compound  symmetry  case  theory  result  experiment
rock-salt SnSe  Fm-3m  -3% uniaxial strain along [111]  optPBE-vdW  mean atomic volume 28.1 Å³ per atom  unstrained SnSe (Fm-3m): volume = 27.27 Å³/atom (diffraction)
K1 Li2 S4 Sb1  I-42m  -  SevenNet-0 (machine-learned potential)  Hill shear modulus 9.67 GPa; Hill-averaged Young's modulus 25.12 GPa; C11 39.14 GPa; C12 18.88 GPa; C13 14.70 GPa; C33 22.61 GPa  -
Ba1 O8 Si2 Sr2 Zn1  P-3m1  -2.25% biaxial strain in the (11-20) plane  PET-OMat-S+D3(BJ) (machine-learned potential)  mean atomic volume 13.0 Å³ per atom  -
Be1 S1 Te4 Zn4  I-4  -  MACE-MPA-0 (machine-learned potential)  C44 34.23 GPa; Poisson's ratio νH in the Hill approximation 0.292; polycrystalline longitudinal elastic wave velocity vl 4.050 km s⁻¹; polycrystalline transverse sound velocity 2.194 km s⁻¹; Debye temperature derived from elastic moduli 245.2 K  -
Al2 Ba1 Rh3  P6/mmm  -  r2SCAN+SOC  N(E) within ~0.2 eV of EF 0.363 states/eV per atom  -
Ti3NiRh2  P4/mmm  -  DFT-r2SCAN  ΔHf -0.65 eV atom⁻¹  -
Cs2 Mg1 Si1 Te4  I-42m  -  DD-r2SCANH  calculated VBM–CBM gap 2.94 eV  -
CsHSe  R3m  -  DFT-r2SCAN  Debye temperature derived from elastic moduli 108.6 K  -